Calculated properties

Na3BiO4 (space group Cmmm), N substituting for O (6-fold site), under -0.8% of biaxial strain in the (001) plane (on the ordered crystal's own axes), 12.5% N
functional: HSE06@PBE
remark: doubtful
computed largest spacing between adjacent energy levels near the Fermi level: 1.803 eV
measured: undoped Na3BiO4 (monoclinic, P2/c): band gap = 2.61 eV (powder)

ordered GaTe$_{0.25}$S$_{0.25}$Se$_{0.5}$ (space group P3m1)
functional: r2SCAN+D3(BJ)-ATM
computed largest spacing between adjacent energy levels near the Fermi level: 1.006 eV
computed occupied-unoccupied gap: 1.006 eV

TlInTe$_5$ (space group I$\bar{4}$)
functional: HSEsol
computed largest spacing between adjacent energy levels near the Fermi level: 0.752 eV
computed occupied-unoccupied gap: 0.752 eV

Li4NI (space group R-3m), neutral I vacancy, 24-atom cell
functional: HSE03
remark: doubtful: the moment doesn't fit the electron count, so bands are partly filled on this k-mesh
computed largest spacing between adjacent energy levels near the Fermi level: 0.469 eV
computed occupied-unoccupied gap: 0.000 eV
cell spin magnetic moment: 0.502 Bohr magnetons
maximum local spin moment: 0.010 Bohr magnetons

stannite Cu$_2$CoSnS$_4$, Sb atom occupying a Co lattice site (SbCo), 1 out of 4
functional: HSE03
remark: doubtful: the moment doesn't fit the electron count, so bands are partly filled on this k-mesh
computed largest spacing between adjacent energy levels near the Fermi level: 0.460 eV
computed occupied-unoccupied gap: 0.000 eV
cell spin magnetic moment: 2.746 Bohr magnetons
maximum local spin moment: 2.461 Bohr magnetons

ordered Sn$_{0.5}$Ge$_{0.5}$O$_2$ (space group P$\bar{4}$2$_1$m), vanadium atom occupying a Sn lattice site, 12.5% V substitution
functional: GGA-PBEsol
computed largest spacing between adjacent energy levels near the Fermi level: 0.806 eV
computed occupied-unoccupied gap: 0.349 eV

chalcopyrite CuGaS$_2$ (space group I$\bar{4}$2d)
functional: GGA-PBE
computed largest spacing between adjacent energy levels near the Fermi level: 1.062 eV
computed occupied-unoccupied gap: 1.062 eV
measured: band gap = 2.4 eV (chalcopyrite, direct)

ordered In$_{0.5}$Ga$_{0.5}$S (space group R3m), neutral O in an interstitial position (O$_{\mathrm{i}}$), 28-atom supercell
functional: LDA
computed largest spacing between adjacent energy levels near the Fermi level: 0.996 eV
computed occupied-unoccupied gap: 0.996 eV

AlN (space group F$\bar{4}$3m)
functional: GGA-PBEsol
computed largest spacing between adjacent energy levels near the Fermi level: 3.174 eV
computed occupied-unoccupied gap: 3.174 eV
measured: band gap = 5.34 eV (zinc blende, indirect)

HgZnS2 (space group Cm)
functional: LDA
computed largest spacing between adjacent energy levels near the Fermi level: 0.314 eV
computed occupied-unoccupied gap: 0.314 eV

TiO$_2$(B), N atom occupying an O lattice site (NO) (site 3 of 4), 6.25% N substitution
functional: HSE06
remark: doubtful
computed largest spacing between adjacent energy levels near the Fermi level: 2.233 eV
measured: TiO2 (TiO2 (B), C2/m): band gap = 3.0 eV (n-type)

La$_2$Zr$_2$O$_7$ (space group Fd$\bar{3}$m), Ce atom occupying a La lattice site (CeLa), 1 out of 8
functional: GGA-PBEsol
computed largest spacing between adjacent energy levels near the Fermi level: 3.509 eV
computed occupied-unoccupied gap: 0.182 eV

Ge$_2$SiN$_4$ (space group R3m), C atom occupying a N lattice site (CN) (site 4 of 4), 12.5% C substitution
functional: GGA-PBEsol
remark: doubtful
computed largest spacing between adjacent energy levels near the Fermi level: 1.152 eV

KBr (space group R$\bar{3}$m), at a (111) biaxial strain of -2.4%
functional: GGA-PBEsol
computed largest spacing between adjacent energy levels near the Fermi level: 4.516 eV
computed occupied-unoccupied gap: 4.516 eV
measured: unstrained KBr (phase not stated): band gap = 7.4 eV (from Wannier series limit, n=1 and 2 lines, optical exciton series)

HfZrSi2O8 (space group I-4m2), N substituting for O (site 1 of 2), 12.5% N
functional: GGA-PBEsol
computed largest spacing between adjacent energy levels near the Fermi level: 3.019 eV
computed occupied-unoccupied gap: 0.221 eV

Al$_2$Se$_3$ (space group R3), As atom occupying a Se lattice site (AsSe) (site 2 of 4), 1 out of 24
functional: GGA-PBEsol
remark: doubtful: the moment doesn't fit the electron count, so bands are partly filled on this k-mesh
computed largest spacing between adjacent energy levels near the Fermi level: 1.300 eV
computed occupied-unoccupied gap: 0.000 eV
measured: undoped Al2Se3 (defect wurtzite, P63mc): band gap = 3.1 eV (300 K)